Calculated properties

HSE run on CsSrAs (P4/nmm) finished: computed minimum direct energy gap = 1.806 eV
HSE run on Hg2Zn3Se4Te (No. 160) finished: computed minimum direct energy gap = 0.653 eV
LDA run on NaSbSe2 (No. 166), +1.5% biaxial strain in the (11-20) plane finished: mean atomic volume = 24.9 Å3/atom
HSE run on Cd2SiO4 (cadmium orthosilicate) (No. 55) finished: mean atomic volume = 10.7 Å3/atom
r²SCAN run on barium nickel nitride (Ba2NiN2) (No. 69) finished: enthalpy of formation = -0.62 eV per atom
MACE-MPA-0 (machine-learned potential) run on Ru4CoNi5 intermetallic (No. 10) finished: mean atomic volume = 12.4 Å3/atom
HSE run on CsPdBr3 (C2/m), +3% biaxial strain in the (100) plane finished: computed energy band gap = 2.61 eV
SCAN run on ZrZnAl2 intermetallic (No. 123) finished: enthalpy of formation = -0.54 eV per atom
GGA-PBEsol run on MgCdZnMoO6 (No. 146) finished: θ_D from the mean sound velocity = 487.2 K
r²SCAN run on tantalum palladium nickel germanide (TaPdNi2Ge2) (No. 99) finished: wavenumber of the lowest-lying optical phonon at the Brillouin zone centre (negative if imaginary) = 84.93 cm-1
PET-OMat-S (machine-learned potential) run on NbPtSi (P63mc) finished: G_H = 52.90 GPa, isotropic Young's modulus in the Voigt–Reuss–Hill (VRH) scheme = 144.8 GPa, elastic modulus C11 = 275.7 GPa, elastic modulus C12 = 184.2 GPa, elastic modulus C13 = 139.9 GPa, elastic modulus C33 = 212.3 GPa
SCAN+rVV10 run on Au2AgGa (P4/mmm) finished: density of states N(E) averaged over approximately E_F ± 0.2 eV = 0.354 states/eV per atom, mean carrier speed at the Fermi energy = 9.846 10⁵ m/s
HSE run on lanthanum lutetium niobium oxide (LaLuNb2O8) (No. 82) finished: computed energy band gap = 5.64 eV
CHGNet 0.3.0 (machine-learned potential) run on FeB (Cmcm), +6.75% shear strain between [100] and [001] (remark: without LO-TO splitting) finished: top zone-centre optical mode = 590 cm-1
GGA-PBEsol run on cesium lanthanum lutetium fluoride (CsLaLuF7) (No. 38) (remark: without LO-TO splitting) finished: top zone-centre optical mode = 479 cm-1
PBEsol+DMFT run on LiMgPdSn-type CrFeCoGa finished: largest long-lived d-shell local moment in the paramagnetic state = 1.801 μ_B, largest instantaneous d-shell moment m_inst = 2.593 μ_B, effective mass enhancement = 2.829
GGA-PBEsol run on Ta3CuAl2 intermetallic (No. 6) (remark: without LO-TO splitting) finished: top zone-centre optical mode = 355 cm-1
r²SCAN run on silver cadmium aluminum sulfide (AgCdAlS3) (No. 8) (remark: doubtful) finished: directional harmonic mean hole mass ⟨1/m_h*⟩⁻¹ = 1.196 m_e
TASK run on Ga3PAs2 (No. 156), +1% uniaxial strain along [0001] finished: computed minimum direct energy gap = 1.856 eV
GGA-PBEsol run on barium lead gallium oxide (BaPb3Ga4O10) (No. 1) finished: static relative permittivity = 24.0
GGA-PBEsol run on Ca2Cu3Sn intermetallic (No. 166) finished: bulk elastic modulus = 70 GPa
MACE-MPA-0 (machine-learned potential) run on Sr2PtZn3 intermetallic (No. 166) finished: enthalpy of formation = -0.38 eV per atom
r²SCAN run on PtGe (platinum monogermanide) (No. 198) finished: wavenumber of the lowest-lying optical phonon at the Brillouin zone centre (negative if imaginary) = 34.92 cm-1
r²SCAN+D3(BJ) run on BSe (boron monoselenide) (No. 166), -0.8% biaxial strain in the (0001) plane finished: wavenumber of the lowest-lying optical phonon at the Brillouin zone centre (negative if imaginary) = 133.2 cm-1, Tr(κ_L)/3 at 300 K = 81.56 W/mK, phonon thermal conductivity κ_ph in the plane normal to c at 300 K = 120.4 W/mK, average κ_L at 300 K (isotopically pure) = 170.3 W/mK
PET-OMAD-S (machine-learned potential) run on MgAg2GeS4 (No. 82) finished: G_H = 16.54 GPa, isotropic Young's modulus in the Voigt–Reuss–Hill (VRH) scheme = 45.56 GPa, elastic modulus C11 = 76.03 GPa, elastic modulus C12 = 56.61 GPa, elastic modulus C13 = 54.01 GPa, elastic modulus C33 = 75.97 GPa
HSE run on LiZrRhPb (F-43m) finished: computed energy band gap = 1.60 eV
mTASK run on sodium thallium telluride (NaTlTe2) (No. 115), on the lattice of NaInTe2 finished: computed minimum direct energy gap = 1.079 eV
HSE run on CsPbCO3F (No. 187) finished: unit-cell edge length a = 5.442 Å, unit-cell parameter c = 5.003 Å, D_calc = 5.423 g/cm³, mean nearest-neighbour (NN) spacing = 1.893 Å, shortest center-to-vertex distance in the C coordination polyhedron = 1.282 Å, d_max from C to its first coordination shell = 1.282 Å [experiment: a = 5.393, c = 5.116 Å (single crystal, 213 K, single-crystal X-ray diffraction)]
r²SCAN run on Ta2Ni2Sn (Cmmm), on the lattice of Zr2Ni2Sn finished: density of states N(E) averaged over approximately E_F ± 0.2 eV = 0.965 states/eV per atom
r²SCAN+D3(BJ)-ATM run on SrZrAs2O8 (No. 12) finished: mean atomic volume = 14.8 Å3/atom
r²SCAN run on Pt3Pd3Ag3In2Ga (No. 35) finished: bulk elastic modulus = 149 GPa
B3LYP run on 1T-HfS2 (P-3m1), at 6 GPa finished: computed energy band gap = 1.80 eV [experiment: HfS2 (P-3m1): band gap 1.96 eV (n-type)]